First-principles data

Formula	Symmetry	Case	Functional	Remark	Result	expt.
CoPd2Si6	I4/mmm	-	PET-OMat-S (machine-learned potential)	-	volume 15.0 Å³ per atom	-
wurtzite magnesium telluride	-	biaxial ε_∥ = -1.5%, (0001) plane	DFT-LDA	-	volume 32.4 Å³ per atom	unstrained MgTe (P63mc): volume 32.42 Å³/atom (diffraction)
SrPbZr2O6	#25	uniaxial [010] strain of +1.5%, laterally clamped	GGA-PBEsol	-	mean distance to the nearest neighbour 2.154 Å; shortest distance from O to its first shell of neighbours 1.995 Å; longest distance from O to its first shell of neighbours 2.230 Å	-
Mn2Ir3Au3	P-4m2	-	MACE-MPA-0 (machine-learned potential)	-	volume 15.6 Å³ per atom	-
ordered Ge0.5Sn0.5Se2	#74	-	GGA-PBEsol	-	energy of formation -0.21 eV per atom	-
HfTiS2Se2	-	2D slab, +1.5% uniaxial strain along the shortest lattice vector, other dimensions fixed	GGA-PBEsol	-	work function 5.44 eV	-
rhombohedral aluminum carbide	-	-	HSE	-	theoretical band gap 2.16 eV	band gap 2.0 eV (approximate value)
SbSe2F	#38	-	GGA-PBEsol	-	density 3.724 g/cm³; mean distance to the nearest neighbour 2.363 Å; lattice constant a 4.327 Å; lattice constant b 9.638 Å; lattice constant c 12.78 Å; mean distance from the Sb site to its first shell of neighbours 2.429 Å	-
K5NBr2	#123	-	revPBE	-	energy of formation -0.68 eV per atom	-
magnesium scandium sulfide thiospinel	-	-	PET-MAD-S 1.6 (machine-learned potential)	-	volume 21.6 Å³ per atom	volume 21.43 Å³/atom (diffraction)
ordered Cd0.75Zn0.25S	#6	biaxial ε_∥ = -0.5%, (001) plane	GGA-PBE	-	hole mass (harmonic mean over directions) 0.334 m_e	-
RbFeBr4	P4/mmm	-	HSE	-	theoretical band gap 1.72 eV	-
In4Ga2P3Sb3	#8	biaxially strained by +1.6% in the (001) plane, cell otherwise fixed	LAK	doubtful: so small a gap may close between the k-points	theoretical band gap 0.03 eV	-
Ga2AlInO6	#8	-	r²SCAN	-	volume 11.1 Å³ per atom	-
WTeMoO9	#156	strained +1.5% in shear between [0001] and [1-100]	CHGNet 0.3.0 (machine-learned potential)	-	energy relative to the unstrained cell 1.706 meV/atom; shear stress 2.598 GPa	-
Zn2GaSi	#225	-	r²SCAN	doubtful: the k-mesh, or the interpolation on it, may be too coarse	density of states within about 0.2 eV of the Fermi level 0.405 states/eV per atom; mean Fermi velocity 11.39 10⁵ m/s	-
Li2Ag4CoO4	#137	-	PBE+U	-	lattice constant a 7.333 Å; lattice constant c 5.191 Å	-
Re2Si	#194	-	GGA-PBEsol	-	lowest optical phonon at the zone centre (negative if imaginary) -148.2 cm⁻¹	-
BaSrNb2O6	#225	biaxial ε_∥ = +1.5%, (001) plane	GGA-PBEsol	-	density of states within about 0.2 eV of the Fermi level 0.246 states/eV per atom	-
1T-HfSe2	P-3m1	+1.6% biaxial strain in the (0001) plane	optB88-vdW	-	energy relative to the unstrained cell 5.736 meV/atom; mean in-plane stress, positive in tension 2.210 GPa	-
BaAu4Bi2	#166	-	GGA-PBE	-	volume 28.1 Å³ per atom	-
DyLaRu6C4	#191	biaxial ε_∥ = +1.2%, (11-20) plane	GGA-PBE	doubtful	energy relative to the unstrained cell 5.533 meV/atom	-
Al4C2Sn	#160	-	vdW-DF-cx	-	theoretical band gap 0.00 eV	-
Sn3C5Si4	P3m1	-	PET-MAD-S 1.6 (machine-learned potential)	-	volume 14.7 Å³ per atom	-